1. Zr3GeO8 [No. 121], substitutional vanadium impurity at the Zr site (8-fold site), 1/6 substitution: BLYP (remark: doubtful) total spin moment per cell 1 Bohr magnetons
2. magnesium tantalate [No. 136], substitutional Nb impurity at the Ta site, 1/8 substitution: HSE06@PBE calculated largest energy gap near the Fermi level 4.626 eV, calculated highest occupied to lowest unoccupied eigenvalue gap 4.626 eV [experiment: undoped MgTa2O6 (P42/mnm): band gap 4.28 eV (absorption edge in optical transmission)]
3. Hg2OI [C2/c]: PBE+D3(BJ) cell volume per atom 26 A^3/atom [experiment: volume 25.21 Å³/atom (diffraction)]
4. LaSO [No. 64], (110) surface plane, slab thickness = 8.2 Å: HSE06@PBE calculated minimum direct band gap 3.090 eV
5. BiInSe3 [No. 160], two-dimensional structure, 2-layer: HSE06@PBE (remark: doubtful) conduction band minimum below the vacuum level 5.0 eV
6. InAlO3 [No. 161]: SevenNet-l3i5+D3(BJ) (machine-learned potential) polycrystalline shear modulus in the Voigt-Reuss-Hill approximation 97.26 GPa, Young's modulus (Voigt–Reuss–Hill average) 245.9 GPa, C11 363.2 GPa, C12 151.6 GPa, C13 86.83 GPa, C33 240.1 GPa
7. Cd3PbS2Se2 [I4/mmm]: PBEsol cell volume per atom 23 A^3/atom
8. TaSiC2 [P3m1], under +4.5% of biaxial strain in the (0001) plane (on the ordered crystal's own axes): PBEsol DOS near EF (about ±0.4 eV) 0.411 states/eV per atom
9. GeSi5N8 [No. 166], substitutional Al impurity at the Ge site, 1/4 substitution: LDA calculated largest energy gap near the Fermi level 2.630 eV, calculated highest occupied to lowest unoccupied eigenvalue gap 0.000 eV
10. sodium tetrasulfide [No. 122], substitutional As impurity at the S site (4-fold site), 1/16 substitution: PBE unit-cell edge length a 9.783 angstrom, c-axis lattice parameter 11.94 angstrom, ⟨dNN⟩ at the dopant site 2.207 angstrom, change in average atomic volume 1.966 %
11. In3GaP4 [No. 215]: PBEsol cell volume per atom 24 A^3/atom
12. ScInAl2O6 [No. 146]: MACE-MPA-0 (machine-learned potential) ΔEf -2.9 eV atom⁻¹
13. Co2Ni3Si10 [C2/m], neutral Co vacancy, 45-atom cell: PBE DOS near EF (about ±0.4 eV) 0.238 states/eV per atom
14. SnSiO4 [No. 113], neutral Si vacancy, 24-atom supercell: PBEsol total spin moment per cell 3.972 Bohr magnetons, maximum site-projected spin moment 0.527 Bohr magnetons
15. antifluorite Mg2Sn [Fm-3m], (110) surface, 7.1 Å film: LDA (remark: doubtful) DOS near EF (about ±0.2 eV) 0.209 states/eV per atom
16. FeNiB2 [No. 38], (110) surface plane, slab thickness = 6.2 Å: PBEsol magnetization M 0.1 μ_B/atom
17. InGaPSb [No. 160], neutral Ga on the In site (next to 1 P and 3 Sb), 32-atom supercell: PBEsol average nearest-neighbor outward relaxation at the defect site -0.127 angstrom, maximum host-atom displacement Δr_max 0.173 angstrom
18. Th2SeS5 [Pm]: rVV10 cell volume per atom 27 A^3/atom
19. W2SeTe3 [No. 6], neutral W vacancy (site 3 of 4), 24-atom supercell: r2SCAN+D3(BJ) average nearest-neighbor outward relaxation at the defect site 0.048 angstrom, maximum host-atom displacement Δr_max 0.629 angstrom
20. Cd3ZnSSe3 [No. 160], neutral Cd vacancy, 32-atom supercell, referenced to the pure elements: r2SCAN+D3(BJ)-ATM (remark: doubtful: it includes the strain energy of another functional's geometry) ΔEf 4.1 eV
21. rocksalt rubidium fluoride, (001) surface plane, slab thickness = 11.5 Å: r2SCAN average nearest-neighbor distance 2.774 angstrom, slab thickness between the outermost nuclei 8.441 angstrom, minimum atomic pair distance r_min 2.767 angstrom
22. Al3As2Sb [I-4m2], neutral Al vacancy (next to 4 As), 54-atom cell, from the pure elements: r2SCAN (remark: doubtful) ΔEf 4.0 eV
23. Co2Ni2PtCuAl6 [Pmm2]: PBEsol cell volume per atom 12 A^3/atom
24. hexagonal close-packed titanium, (11-20) surface plane, slab thickness = 10.3 Å: WC (remark: doubtful: it includes the strain energy of another functional's geometry) specific surface energy 2.1 J m⁻² [experiment: Ti (P63/mmc): mean surface energy 1.7 J/m²]